HSE06@PBE predicts that 2H-ZnS ((0001) in-plane biaxial strain of -0.8%) has a calculated bandgap energy of 3.47 eV. Experiment gives unstrained ZnS (2H, P63mc) a band gap of 3.91 eV (2 K, gap at Gamma).
GGA-PBE gives ferroelectric orthorhombic ZrO2 ((001) in-plane biaxial strain of -0.5%) (remark: doubtful) an average electron effective mass of 2.09 m₀.
PBEsol+D3(BJ) predicts that ordered Cd0.5Mg0.5Te (P3m1) has a V/N of 33.0 Å^3/atom.
GGA-PBE gives Al1 Ca3 Fe2 Si3 (P63/mmc) a net magnetization of 0.00 Bohr magnetons per atom.
WC predicts that MgCdZn2S4 (Amm2) has an orientationally averaged effective hole mass (harmonic average) of 0.422 m₀.
r2SCAN+rVV10 predicts that cubic perovskite CsCaCl3 ((110) in-plane biaxial strain of +1.5%) has a V/N of 31.5 Å^3/atom.
GGA-PBEsol gives ordered Ga0.5Al1.5O3 (Cm) a calculated bandgap energy of 3.57 eV. In the lab, Ga0.5Al1.5O3 (alloy, R-3c) shows a band gap of 7.88 eV (film, XPS energy-loss onset).
GGA-PBE predicts that O4 Si1 Zr1 (Ima2) (P = 3 GPa) (remark: doubtful) has an orientationally averaged effective hole mass (harmonic average) of 2.632 m₀.